With HSE06, we obtain for Sr3CoC3PN2 (space group Pm) (remark: doubtful: the cell and its end members may not have kept one structure) an energy relative to the composition-weighted average of Sr3CoC3N3 and Sr3CoC3P3 in their P63/m forms of 11.01 meV/atom.

Calculations on Y at the Hf position in HfCr2Al5 (space group C2/m) (1 out of 4) with r2SCAN (remark: doubtful: the cells may be in different spin or electronic states, so their differences needn't come from the stated change) yield a substitution energy of -3.9 eV.

With PET-OMat-S (machine-learned potential), we obtain for Ti4Ru (space group R-3m) a lowest ω_opt(Γ) (< 0 if imaginary) of 158.7 cm-1.

Calculations on a (100) thin film of TiPt8 (slab thickness of about 8 Å) with LDA yield a WF of 5.6 eV.

Calculations on In substituting for Tl in YPdTl (space group P31m) (1 in 9) with MACE-MPA-0 (machine-learned potential) yield a substitution energy of -0.5 eV.

With r2SCAN, we obtain for the (110) surface of TaPd (space group P4/mmm) (5.9 Å film) a density of electronic states g(E) within roughly 0.2 eV on either side of the Fermi level of 0.712 states/eV per atom.

With rev-vdW-DF2, we obtain for a neutral Au-on-Zn antisite in Mg3Au2Zn2 (space group Cmmm) (28-atom cell, from the pure elements) (remark: doubtful: it includes the strain energy of another functional's geometry) a ΔE_f of -0.7 eV.

With WC, we obtain for the (010) surface of BiTaO4 (space group Cm) (5.9 Å film) (remark: doubtful: it includes the strain energy of another functional's geometry) a surface energy σ of 0.6 J m⁻².

Calculations on a 2D form of MnTe2 (space group P-3m1) (thickness of 2 layers) with rVV10 yield a WF of 4.8 eV.

Calculations on a neutral N vacancy defect (site 3 of 6) in W5MoN6 (space group P3m1) (48 atoms/cell) with HSE03 yield a density of electronic states g(E) within roughly 0.4 eV on either side of the Fermi level of 0.582 states/eV per atom.

Calculations on the (100) face of BaVNiP2 (space group I-4m2) (5.8 Å thick film) with HSE06 yield a magnetization M of 0.4 μ_B/atom.

With GFN1-xTB (tight binding), we obtain for B3N2As (space group P3m1) a density of electronic states g(E) within roughly 0.4 eV on either side of the Fermi level of 0.068 states/eV per atom.

With r²SCAN+D3(BJ), we obtain for Po2Bi2S (space group R-3m) an atomic volume of 33 Å³ per atom.

With r2SCAN, we obtain for Ni at the Zn position in Nb2ZnAl3 (space group P63/mmc) (1 out of 6) a unit-cell edge length a of 5.129 Å, a unit cell dimension c of 8.076 Å, an average distance from the impurity site to the 6 nearest atoms of 2.419 Å and a relative change in volume per atom of -0.618 %.

With HSE06, we obtain for Hf at the Zr position in ZrNbSi2As2 (space group P4mm) (1 out of 4) a substitution energy of 0.3 eV.

Calculations on Ti4Pt2Si3Ge (space group Amm2) with PET-MAD-S 1.6 (machine-learned potential) yield an atomic volume of 15 Å³ per atom.

Calculations on Cl at the S position (site 2 of 4) in wurtzite-kesterite Ag2ZnSiS4 (1 out of 16) with OFR2 (remark: doubtful: it includes the strain energy of another functional's geometry) yield a substitution energy of 1.6 eV.

Calculations on the (10-10) surface of SrCa2O3 (space group P-3m1) (9.0 Å film) with LDA yield a surface energy σ of 2.3 J m⁻².

With r²SCAN+SOC, we obtain for Se substituting for Mo in MoP2 (space group Cmc21) (1 in 12) a density of electronic states g(E) within roughly 0.4 eV on either side of the Fermi level of 0.174 states/eV per atom.

Calculations on CaMg3Cu3 (space group P63/m) with HSE03 yield a computed bandgap of 0.0 eV.

With HSE06, we obtain for Ta6PdRhPt4 (space group I4/mmm) a formation energy from the elements of -0.7 eV atom⁻¹.

With r2SCAN, we obtain for Pd at the vanadium position in scheelite-type YVO4 (1 out of 8) a net spin magnetisation per cell of 1 μ_B and a maximum local spin moment of 0.309 μ_B.

Calculations on the (101) face of Mg2Pt (space group I4/mcm) (6.3 Å thick film) with PBEsol yield a computed bandgap of 0.0 eV.

With PBEsol, we obtain for In4AlP3As2 (space group I-4m2) (remark: doubtful: it relaxed to a cell whose proportions differ from the given one's by over 8%) an effective mass of electrons of 0.05 m_0.

With HSE06, we obtain for a neutral native O interstitial in Hg2Zn2OF6 (space group Fd-3m) (44-atom cell, chemical potentials of the pure elements) (remark: doubtful: it includes the strain energy of another functional's geometry) a ΔE_f of 1.0 eV.

With SevenNet-0 (machine-learned potential), we obtain for Ti4W (space group P21/m) a formation energy from the elements of -0.1 eV atom⁻¹.

Calculations on the (100) surface of Rb2PdH2 (space group I4/mmm) (10.6 Å film) with PBEsol yield a surface energy σ of 0.5 J m⁻².

With PBEsol, we obtain for EuC2 (space group I4/mmm) a magnetization M of 2.2 μ_B/atom. Experiment gives EuC2 (C2/c) a saturation moment per atom of 2.233 μB (ceramic, 2.5 K, vibrating sample magnetometry up to 14 T).

Calculations on a neutral Ge vacancy defect in Ti3Pt3GeSi2 (space group Imm2) (36 atoms/cell) with r²SCAN+rVV10 (remark: doubtful: the moment doesn't fit the electron count, so bands are partly filled on this k-mesh) yield a net spin magnetisation per cell of 0.889 μ_B and a maximum local spin moment of 0.168 μ_B.

With PET-OMat-S+D3(BJ) (machine-learned potential), we obtain for LaH2Cl (space group R-3m) a lowest ω_opt(Γ) (< 0 if imaginary) of 50.26 cm-1.

With BEEF-vdW, we obtain for the (100) face of Sc3SiN (space group P4/mbm) (12.1 Å thick film) a density of electronic states g(E) within roughly 0.2 eV on either side of the Fermi level of 0.969 states/eV per atom.

With LDA, we obtain for the (100) surface of ScAlO3 perovskite (space group Pnma) (5.2 Å film) an electron affinity (EA) of 3.2 eV.